GGA-PBE gives Pb5Zn3S7Se (space group P3m1) a hole mass (harmonic mean over directions) of 1.700 m_e.
SCAN predicts that Ni4GeSi3 (space group P2_1) (-4.5% biaxial strain in the (001) plane, other dimensions held) has a computed band gap of 0.00 eV.
r²SCAN predicts that RbLiCu2Br6 (space group I-4m2) (at 1.5 GPa) has a volume of 25.9 Å³/atom.
GGA-PBEsol predicts that alpha-tin (space group Fd-3m) has a volume of 34.9 Å³/atom. When it is measured, the volume is 34.19 Å³/atom (diffraction).
HSE gives HfSiO4 (space group P-4m2) a computed band gap of 4.06 eV. Measurements on HfSiO4 (amorphous) find a band gap of 6.0 eV.
r²SCAN+D3(BJ) predicts that Na8Ti3SnO12 (space group C2) (at 8 GPa) has a computed band gap of 3.68 eV.
GGA-PBE gives RuFe2Pd (space group P4/mmm) (remark: doubtful) a density of states within about 0.4 eV of the Fermi level of 1.232 states/eV per atom and a largest spin moment on one atom of 2.873 μB.
DFT-LDA gives GaSbSe2Te (space group R3m) a volume of 24.7 Å³/atom.
GGA-PBEsol predicts that thortveitite-type magnesium pyroarsenate (space group C2/m) (-3% biaxial strain in the (010) plane) has an energy relative to the unstrained cell of 9.609 meV/atom and a mean in-plane stress, positive in tension of -4.194 GPa.
GGA-PBE gives InGaAlAs3 (space group P3m1) (-4.5% biaxial strain in the (0001) plane, other dimensions held) a mean distance to the nearest neighbour of 2.457 Å, a shortest distance from As to its first shell of neighbours of 2.435 Å and a longest distance from As to its first shell of neighbours of 2.612 Å.
MACE-MPA-0 (machine-learned potential) gives NiAg3 (space group P4/mmm) (-1.5% uniaxial strain along [110]) an energy relative to the unstrained cell of 0.644 meV/atom and a uniaxial stress, positive in tension of -0.824 GPa.
GGA-PBE gives α-GaAsO4 (space group P3121) (-1% biaxial strain in the (0001) plane) a strain normal to the (0001) plane of 0.522 %.
r²SCAN+D3(BJ) predicts that B8N5P3 (space group P3m1) has a formation energy of -0.42 eV/atom.
HSE gives Li2MnN2 (space group P-3m1) (-0.75% uniaxial strain along [1-100]) a largest spin moment on one atom of 3.131 μB.
PW91+U gives Sr2ZrTiO6 (space group P4mm) (at 4 GPa) a computed smallest direct gap of 3.065 eV.
GGA-PBEsol gives indium (space group Im-3m) a density of states within about 0.2 eV of the Fermi level of 0.445 states/eV per atom, a mean Fermi velocity of 15.43 10⁵ m/s, an elastic constant C11 of 44.84 GPa, an elastic constant C12 of 47.13 GPa and an elastic constant C44 of 11.48 GPa.
PET-OMat-S (machine-learned potential) gives CuPt-ordered InGaP2 (space group R3m) (+1.5% uniaxial strain along [0001]) a lowest optical phonon at the zone centre (negative if imaginary) of 60.14 cm⁻¹.
PET-OMAD-S (machine-learned potential) predicts that Bi3InSeTe5 (space group Cm) has a volume of 31.6 Å³/atom.
PET-OMat-S (machine-learned potential) gives Fe3Pd2 (space group I4/mmm) a formation energy of -0.02 eV/atom.
PET-OMat-S+D3(BJ) (machine-learned potential) predicts that an isolated sheet of Hf2TiS3Se3 (+3% biaxial strain in its plane) has an energy relative to the unstrained cell of 17.15 meV/atom and a mean in-plane stress, positive in tension of 2.339 N/m.
SevenNet-l3i5+D3(BJ) (machine-learned potential) predicts that YInGa2O6 (space group P-3m1) has a formation energy of -2.28 eV/atom.
GGA-PBEsol predicts that NiN2O6 (space group Pa-3) has a density of 3.053 g/cm³, a mean distance to the nearest neighbour of 1.344 Å, a lattice constant a of 7.352 Å and a mean distance from the Ni site to its 6 nearest neighbours of 2.043 Å. When it is measured, a = 7.31 Å (diffraction).
GGA-PBEsol gives Pb4SSe2Te (space group C2/m) (+2% uniaxial strain along [010], other dimensions held) a mean distance to the nearest neighbour of 3.046 Å, a shortest distance from Se to its first shell of neighbours of 3.062 Å and a longest distance from Se to its first shell of neighbours of 3.097 Å.
r²SCAN predicts that Pb2ZrHfO6 (space group R3m) (remark: doubtful: it includes the strain energy of another functional's geometry) has a formation energy of -2.81 eV/atom.